Calculated properties

orthorhombic Ti₆Nb₂VZn₃ (Cmmm, orthorhombic), ε_biax = +2.4% in the (001) plane; HISS; calculated E_gap 0.0 eV
ScZrN (P-6m2), -1.5% biaxial strain in the (11-20) plane; HSE06; calculated E_gap 0.0 eV
orthorhombic osmium diboride, P = 3 GPa; rMS-RPBEl; calculated E_gap 0.0 eV [measured: OsB2 (orthorhombic, Pmmn) at ambient pressure: band gap = 0 eV (metallic, no gap)]
zircon-type calcium chromate; PBEsol; calculated E_gap 2.2 eV
Zr3SeTe5 (P3m1), -1.6% biaxial strain in the (0001) plane; HSE12; calculated E_gap 0.0 eV
monoclinic NaAl₂S₃I (Cm, monoclinic), ε_biax = -0.75% in the (001) plane; r2SCAN+rVV10; calculated E_gap 2.9 eV
BaRaPb2F8 (P4/mmm); PBEsol; calculated E_gap 3.8 eV
Sn3SeS5 (R3), -2.25% uniaxial strain along [11-20]; DSH; calculated E_gap 2.3 eV